| Formula | Space group | System | measured | Functional | Remark | Result |
|---|---|---|---|---|---|---|
| hexagonal Al₃N₈Nb₃ | #174 | - | - | SevenNet-l3i5 (machine-learned potential) | - | shear modulus (VRH average) 33.28 GPa; Young's modulus E in the Hill approximation 92.21 GPa; C11 165.3 GPa; C12 117.5 GPa; C13 102.9 GPa; C33 240.6 GPa |
| SiGe | P-3m1 | - | - | Tersoff (force field) | - | shear modulus (VRH average) 55.52 GPa; Young's modulus E in the Hill approximation 137.1 GPa; C11 165.4 GPa; C12 53.49 GPa; C13 40.45 GPa; C33 175.9 GPa |
| orthorhombic CGe₂PbSi₂ | #44 | - | - | SevenNet-l3i5 (machine-learned potential) | - | shear modulus (VRH average) 21.86 GPa; Young's modulus E in the Hill approximation 58.79 GPa; ν (Hill average) 0.345; polycrystalline P-wave velocity 4.033 km/s; polycrystalline transverse sound velocity 1.963 km/s; Debye temperature from elastic wave velocities 239.8 K |
| tetragonal Al₂TaTi | #139 | - | - | PET-OMat-S (machine-learned potential) | - | shear modulus (VRH average) 71.11 GPa; Young's modulus E in the Hill approximation 181.8 GPa; C11 180.0 GPa; C12 129.9 GPa; C13 103.9 GPa; C33 196.0 GPa |
| rhombohedral As₂GaIn₄P₃ | #160 | - | - | GFN1-xTB (tight binding) | - | shear modulus (VRH average) 21.40 GPa; Young's modulus E in the Hill approximation 57.64 GPa; C11 91.60 GPa; C12 48.20 GPa; C13 43.90 GPa; C33 110.8 GPa |
| rhombohedral Ge₇Si₃ | #160 | - | - | Tersoff (force field) | - | shear modulus (VRH average) 56.99 GPa; Young's modulus E in the Hill approximation 138.8 GPa; C11 164.8 GPa; C12 45.16 GPa; C13 36.60 GPa; C33 171.1 GPa |
| hexagonal AsB₂N | #187 | - | - | LDA | doubtful: the cell is unstable against strain in DFT | shear modulus (VRH average) 17.74 GPa; Young's modulus E in the Hill approximation 50.05 GPa; C11 322.5 GPa; C12 317.6 GPa; C13 2.79 GPa; C33 44.17 GPa |
| D022 Al₃Ta | - | - | - | MACE-MPA-0 (machine-learned potential) | - | shear modulus (VRH average) 115.2 GPa; Young's modulus E in the Hill approximation 279.0 GPa; C11 252.9 GPa; C12 154.5 GPa; C13 71.30 GPa; C33 347.6 GPa |
| RuPtNi2Si4 | Pm | - | - | SevenNet-l3i5 (machine-learned potential) | - | shear modulus (VRH average) 49.40 GPa; Young's modulus E in the Hill approximation 135.8 GPa; ν (Hill average) 0.374; polycrystalline P-wave velocity 5.496 km/s; polycrystalline transverse sound velocity 2.464 km/s; Debye temperature from elastic wave velocities 348.3 K |
| cubic Ni₃Zr | #221 | - | - | PBEsol | - | shear modulus (VRH average) 72.12 GPa; Young's modulus E in the Hill approximation 192.2 GPa; C11 276.2 GPa; C12 149.3 GPa; C44 78.56 GPa; ν (Hill average) 0.333 |
| cubic CGd₃Ti | #221 | - | - | SevenNet-0 (machine-learned potential) | - | shear modulus (VRH average) 30.73 GPa; Young's modulus E in the Hill approximation 79.22 GPa; C11 124.0 GPa; C12 31.84 GPa; C44 23.32 GPa; ν (Hill average) 0.289 |
| tetragonal AgO₄Re | #88 | - | - | SevenNet-l3i5 (machine-learned potential) | - | shear modulus (VRH average) 3.98 GPa; Young's modulus E in the Hill approximation 11.33 GPa; C11 35.13 GPa; C12 11.58 GPa; C13 27.48 GPa; C33 50.26 GPa |
| trigonal Hf₃S₅Se | #156 | - | - | PET-OMAD-S+D3(BJ) (machine-learned potential) | - | shear modulus (VRH average) 33.44 GPa; Young's modulus E in the Hill approximation 81.31 GPa; C11 136.7 GPa; C12 26.66 GPa; C13 17.70 GPa; C33 62.99 GPa |
| monoclinic As₅Ga₂In₄N | #5 | - | - | PET-OMat-S (machine-learned potential) | - | shear modulus (VRH average) 29.49 GPa; Young's modulus E in the Hill approximation 75.71 GPa |
| monoclinic O₂Zr | #14 | - | shear modulus = 96 GPa (monoclinic, polycrystal, 298 K), Young's modulus = 244 GPa (monoclinic, polycrystal, 298 K), Poisson's ratio = 0.3 (monoclinic, ceramic); O2Zr (phase not stated): longitudinal speed of sound = 7020 m/s (ceramic, sample density 5.70 g/cm3), transverse speed of sound = 3660 m/s (ceramic, sample density 5.70 g/cm3) | PET-OMAD-S (machine-learned potential) | - | shear modulus (VRH average) 83.26 GPa; Young's modulus E in the Hill approximation 212.5 GPa; ν (Hill average) 0.276; polycrystalline P-wave velocity 6.768 km/s; polycrystalline transverse sound velocity 3.765 km/s; Debye temperature from elastic wave velocities 551.2 K |
| monoclinic Al₆N₅P | #8 | - | - | MACE-MPA-0 (machine-learned potential) | - | shear modulus (VRH average) 83.80 GPa; Young's modulus E in the Hill approximation 214.2 GPa; ν (Hill average) 0.278; Vickers hardness predicted by an empirical model 12.65 GPa; polycrystalline P-wave velocity 9.537 km/s; polycrystalline transverse sound velocity 5.285 km/s |
| V2Nb3CN4 | Immm | - | - | PET-OMAD-S (machine-learned potential) | - | shear modulus (VRH average) 135.4 GPa; Young's modulus E in the Hill approximation 350.9 GPa; ν (Hill average) 0.296; polycrystalline P-wave velocity 7.856 km/s; polycrystalline transverse sound velocity 4.229 km/s; Debye temperature from elastic wave velocities 655.9 K |
| fcc Ir | #225 | - | shear modulus = 210 GPa (fcc), Young's modulus = 538 GPa (fcc), C11 = 580 GPa (single crystal, 300 K), C12 = 242 GPa (single crystal, 300 K), C44 = 256 GPa (single crystal, 300 K), Poisson's ratio = 0.26 | SevenNet-0 (machine-learned potential) | - | shear modulus (VRH average) 64.70 GPa; Young's modulus E in the Hill approximation 181.7 GPa; C11 372.4 GPa; C12 289.0 GPa; C44 86.84 GPa; ν (Hill average) 0.404 |
| tetragonal AgBrSeSr | #129 | - | - | PET-MAD-S 1.6 (machine-learned potential) | - | shear modulus (VRH average) 13.35 GPa; Young's modulus E in the Hill approximation 35.69 GPa; C11 62.13 GPa; C12 27.75 GPa; C13 27.40 GPa; C33 43.10 GPa |
| rhombohedral Mg₄S₅Se₃Zn₄ | #160 | - | - | SevenNet-0 (machine-learned potential) | - | shear modulus (VRH average) 22.65 GPa; Young's modulus E in the Hill approximation 59.97 GPa; C11 88.62 GPa; C12 43.69 GPa; C13 36.11 GPa; C33 101.8 GPa |
| In3AlP3Sb | Amm2 | on the lattice of Ga3AlP3Sb | - | PBE | - | shear modulus (VRH average) 14.71 GPa; Young's modulus E in the Hill approximation 42.27 GPa; ν (Hill average) 0.437; polycrystalline P-wave velocity 4.993 km/s; polycrystalline transverse sound velocity 1.670 km/s |
| orthorhombic PdPtSeTe | #25 | - | - | SevenNet-0 (machine-learned potential) | - | shear modulus (VRH average) 11.36 GPa; Young's modulus E in the Hill approximation 32.65 GPa; ν (Hill average) 0.437; polycrystalline P-wave velocity 3.424 km/s; polycrystalline transverse sound velocity 1.148 km/s; Debye temperature from elastic wave velocities 133.9 K |
| GaVCSn | P3m1 | - | - | PET-OMat-S (machine-learned potential) | - | shear modulus (VRH average) 31.52 GPa; Young's modulus E in the Hill approximation 84.63 GPa; C11 127.4 GPa; C12 75.18 GPa; C13 62.44 GPa; C33 152.4 GPa |
| metacinnabar (HgS) | - | in the CdS lattice | unstrained HgS (cubic, F-43m): C11 = 81.3 GPa; unstrained HgS (β, F-43m): C12 = 62.2 GPa (300 K), C44 = 26.4 GPa (300 K) | LDA | - | shear modulus (VRH average) 13.60 GPa; Young's modulus E in the Hill approximation 38.56 GPa; C11 86.88 GPa; C12 73.46 GPa; C44 21.75 GPa; ν (Hill average) 0.417 |